Computed values

NbRu$_{5}$(100) (Cmmm, orthorhombic), 7.6 Å film by DFT (PBEsol) -> work function φ 4.69 eV
NiRhF$_{6}$ (R$\bar{3}$, rhombohedral), $\mathrm{Cu_{Ni}}$, 1 in 4 by r2SCAN meta-GGA -> a-axis length 4.898 angstrom, c-axis length 13.47 angstrom, mean distance between the dopant and its 6 nearest neighbours 1.948 angstrom, volumetric strain based on volume per atom -0.758 %
KRhSe$_{2}$(10$\bar{1}$0) (P$\bar{3}$m1, trigonal), 16.5 Å film by HSE06 hybrid DFT -> electron affinity 2.36 eV
RbHgBr3 (C2/m), (110) surface, 8.3 Å film by DFT (PBEsol) -> valence band maximum below the vacuum level 6.62 eV
ThSiSe (I4/mmm, tetragonal) by HSE06 hybrid DFT (remark: doubtful) -> N(E) within ~0.4 eV of E$_{F}$ 0.115 states/eV per atom
ordered Sr$_{0.75}$Ca$_{0.25}$Ag (P4/mmm, tetragonal), $\mathrm{Cd_{Ag}}$, 1 in 16 by DFT (PBEsol) -> N(E) within ~0.4 eV of E$_{F}$ 0.694 states/eV per atom
Rb$_{3}$Li$_{3}$ZnCd$_{2}$S$_{6}$ (F222, orthorhombic) by PET-MAD-S 1.6 (machine-learned potential) -> isotropic shear modulus μ (Hill approximation) 15.39 GPa, E$_{Hill}$ 39.01 GPa, maximum phonon frequency at Γ (simulation cell) 404.5 cm⁻¹, alloy formation enthalpy from the I$\bar{4}$m2 parent compounds RbLiCdS$_{2}$ and RbLiZnS$_{2}$ -2.675 meV per atom, Poisson's ratio (Voigt–Reuss–Hill average) 0.267, longitudinal sound velocity v$_{l}$ (polycrystalline) 3.682 km/s
Fe5Ni3B4 (Amm2) by optPBE-vdW -> N(E) within ~0.4 eV of E$_{F}$ 0.778 states/eV per atom, spin polarization P close to the Fermi level -14.50 %, maximum spin magnetic moment on a single atom 1.822 μB
Sr$_{9}$In$_{3}$O$_{2}$ (P$\bar{3}$m1, trigonal), neutral $\mathrm{V_{In}}$ (site 1 of 2), 28-atom cell, from the pure elements by PET-OMat-S (machine-learned potential) -> formation energy E$_{f}$ 1.91 eV
Ag$_{4}$Cu, (001) slab, about 11 Å thick ({103} on the underlying tetragonal axes), with Pd for the outermost Ag by BEEF-vdW -> N(E) within ~0.2 eV of E$_{F}$ 0.343 states/eV per atom
Mg$_{2}$RuIn(0001) (P6$_{3}$/mmc, hexagonal), 8.3 Å film by rev-vdW-DF2 (remark: doubtful: it includes the strain energy of another functional's geometry) -> surface energy γ 1.05 J m⁻²
Ga2Al3PSb2As2 (C2) by HSE03 -> calculated band gap 1.41 eV
Cs$_{2}$MoOCl$_{5}$(100) (I4mm, tetragonal), 3.6 Å film by r2SCAN meta-GGA -> electron affinity 4.08 eV
copper(II) metasilicate (CuSiO$_{3}$) (Pmma, orthorhombic) by HSE06 hybrid DFT (remark: not the ground state; doubtful) -> calculated largest spacing between adjacent energy levels near the Fermi level 3.801 eV [observed: CuSiO3 (dehydrated dioptase, R-3): band gap 3.52 eV (powder, 300 K, UV-VIS reflectance)]
ordered Ta$_{2.75}$Nb$_{0.25}$Cr (Pm$\bar{3}$m, cubic) by PET-OMat-S (machine-learned potential) -> isotropic shear modulus μ (Hill approximation) 31.48 GPa, E$_{Hill}$ 89.52 GPa, maximum phonon frequency at Γ (simulation cell) 218.5 cm⁻¹, alloy formation enthalpy from the Fm$\bar{3}$m parent compounds Nb$_{3}$Cr and Ta$_{3}$Cr -7.567 meV per atom, Poisson's ratio (Voigt–Reuss–Hill average) 0.422, longitudinal sound velocity v$_{l}$ (polycrystalline) 4.034 km/s
LiLuSTe(11$\bar{2}$0) (P3m1, trigonal), 6.1 Å film by HSE06 hybrid DFT -> valence band maximum below the vacuum level 5.47 eV
In$_{8}$N$_{3}$As$_{5}$ (I$\bar{4}$m2, tetragonal), $\mathrm{Ge_{As}}$ (site 1 of 2), 1 in 10 by r2SCAN meta-GGA -> energy of substitution 1.22 eV
Pt$_{2}$Ni$_{3}$B$_{2}$ (C2/m, monoclinic) by PET-OMat-S (machine-learned potential) -> mean atomic volume 10.7 A^3/atom
Ca$_{4}$Bi$_{2}$Sb (I$\bar{4}$2d, tetragonal), $\mathrm{In_{Bi}}$, 1 in 8 by r2SCAN meta-GGA -> a-axis length 9.625 angstrom, c-axis length 9.643 angstrom, volumetric strain based on volume per atom 1.340 %
Li$_{2}$Cu$_{2}$TeO$_{6}$ (C2/m, monoclinic), $\mathrm{Hg_{Li}}$, 1 in 8 by optB86b-vdW -> calculated largest spacing between adjacent energy levels near the Fermi level 0.602 eV, calculated E$_{gap}$ (HOMO-LUMO) 0.000 eV
Mn$_{8}$Ga$_{3}$Ge (Amm2, orthorhombic) by r2SCAN meta-GGA -> enthalpy of formation -0.10 eV/atom
A15 Nb$_{3}$Au, $\mathrm{Lu_{Nb}}$, 1 in 24 by r2SCAN+SOC -> N(E) within ~0.4 eV of E$_{F}$ 1.063 states/eV per atom
NiBi2O6 (P42/mnm) by GAM -> N(E) within ~0.4 eV of E$_{F}$ 0.343 states/eV per atom, spin polarization P close to the Fermi level -58.99 %, maximum spin magnetic moment on a single atom 1.551 μB
Sc6InS4 (P21/m), neutral Sc vacancy (3-fold site), 44-atom cell, from the pure elements by HSE06 hybrid DFT (remark: doubtful: it includes the strain energy of another functional's geometry) -> formation energy E$_{f}$ 1.65 eV
Ti$_{2}$NbRh$_{3}$ (P4/mmm, tetragonal) by r2SCAN meta-GGA -> N(E) within ~0.4 eV of E$_{F}$ 0.912 states/eV per atom
ZrSn2S6 (P-31m), sheet, 2 layers by r2SCAN+D3(BJ) -> electron affinity 5.84 eV
cubic perovskite BaNbO$_{3}$, $\mathrm{Ge_{Nb}}$, 1 in 8 by DFT (PBEsol) (remark: doubtful) -> N(E) within ~0.4 eV of E$_{F}$ 0.271 states/eV per atom
NiCu3Al3 (R3m) by DFT (PBEsol) -> N(E) within ~0.2 eV of E$_{F}$ 0.338 states/eV per atom, isotropic shear modulus μ (Hill approximation) 56.01 GPa, E$_{Hill}$ 147.8 GPa, elastic stiffness constant C$_{11}$ 205.6 GPa, elastic stiffness constant C$_{12}$ 106.8 GPa, elastic stiffness constant C$_{13}$ 78.28 GPa
Pd$_{8}$AuIn$_{2}$ (Immm, orthorhombic) by HSE06 hybrid DFT (remark: doubtful: it includes the strain energy of another functional's geometry) -> enthalpy of formation -0.43 eV/atom
WMo$_{2}$Cr(110) (F$\bar{4}$3m, cubic), 8.7 Å film by r2SCAN meta-GGA (remark: doubtful) -> net spin moment 0.26 μB/atom
Tl2GeF6 (P-3m1) by DFT (PBEsol) -> mean atomic volume 15.7 A^3/atom
V2PdAgS4 (P-3m1), (11-20) surface, 7.8 Å film by r2SCAN meta-GGA (remark: doubtful) -> work function φ 4.84 eV